When Sc30Ti6N36Cl (P1) (no spin) is calculated with DFT-r2SCAN, the atomic volume is 11 A^3/atom.
When Sc2RuAu (Fm-3m) is calculated with r²SCAN+rVV10, the atomic volume is 17 A^3/atom.
We ran PBE0 on Ca3La2Ag3ScF18 (P3) and found that its atomic volume is 13 A^3/atom.
We ran DFT-r2SCAN on Sr2Pd3As3 (Immm) and found that its atomic volume is 21 A^3/atom.
We ran DFT-r2SCAN on ThHfN2 (R-3m) and found that its atomic volume is 14 A^3/atom.
We ran r²SCAN+rVV10 on layered perovskite Sr2MoO4 (I4/mmm) and found that its atomic volume is 14 A^3/atom.
When Ni5Zn2Si (Cmmm) is calculated with DFT-r2SCAN, the atomic volume is 11 A^3/atom.
When BaSm2W4O16 (C2/c) is calculated with DFT-HSE06, the atomic volume is 14 A^3/atom.
When In2TeS4 (P42/mcm) is calculated with DFT-r2SCAN, the atomic volume is 29 A^3/atom.
When Nd4CuTe3 (Cmmm) is calculated with DFT-r2SCAN, the atomic volume is 31 A^3/atom.
When RaFe2(PO4)2 (P21/c) is calculated with r²SCAN+U, the atomic volume is 14 A^3/atom.
When La3PdCu5 (P-62m) is calculated with DFT-r2SCAN, the atomic volume is 20 A^3/atom.
We ran r²SCANh on SrZn15Si8O32 (P1) and found that its atomic volume is 13 A^3/atom.
We ran DFT-r2SCAN on MnIrO4 (Cmmm) and found that its atomic volume is 10 A^3/atom.
We ran DFT-HSE06 on Ag2CdSiSe4 (Pmn21) and found that its atomic volume is 26 A^3/atom.
We ran DFT-r2SCAN on ReBe8Sn3Si4P16 (I-4) and found that its atomic volume is 18 A^3/atom.
When Sn4P2S (R-3m) is calculated with r²SCAN+rVV10, the atomic volume is 24 A^3/atom.
When YInTe2 (R-3m) is calculated with r²SCANh, the atomic volume is 34 A^3/atom.
We ran DFT-HSE06 on RaZrO3 (Pm-3m) and found that its atomic volume is 15 A^3/atom.
We ran r²SCANh on In3VO6 (R-3) and found that its atomic volume is 12 A^3/atom.
When MgHgS2 (P-4m2) is calculated with DFT-r2SCAN, the atomic volume is 24 A^3/atom.
When Mn5FeCo6 (Cmmm) is calculated with DFT-r2SCAN, the atomic volume is 11 A^3/atom.
In experiments on CaBi2 (Cmcm), the volume is 30.82 Å³/atom (diffraction). When CaBi2 (Cmcm) is calculated with r²SCAN+rVV10, the atomic volume is 31 A^3/atom.
We ran DFT-r2SCAN on Ni7Cu2 (P-3m1) and found that its atomic volume is 11 A^3/atom.
When Sc2Se2S (R-3m) is calculated with rev-vdW-DF2, the atomic volume is 23 A^3/atom.
We ran r²SCAN+rVV10 on Li3GdBr6 (C2) and found that its atomic volume is 26 A^3/atom.
We ran r²SCAN+rVV10 on RbSbF6 (R-3) and found that its atomic volume is 15 A^3/atom.
We ran DFT-r2SCAN on Sr2PdAl2 (C2/c) and found that its atomic volume is 27 A^3/atom.
We ran DFT-r2SCAN on Li2LaGe2 (I4/mmm) and found that its atomic volume is 21 A^3/atom.
When Y2Ni12Sb7 (P-6) is calculated with DFT-r2SCAN, the atomic volume is 16 A^3/atom.
We ran r²SCAN+U on Sr3FeTiO7 (I4mm) and found that its atomic volume is 13 A^3/atom.
In experiments on Pd2Si (P-62m), the volume is 13.94 Å³/atom (diffraction). We ran DFT-r2SCAN on Pd2Si (I4/mmm) and found that its atomic volume is 15 A^3/atom.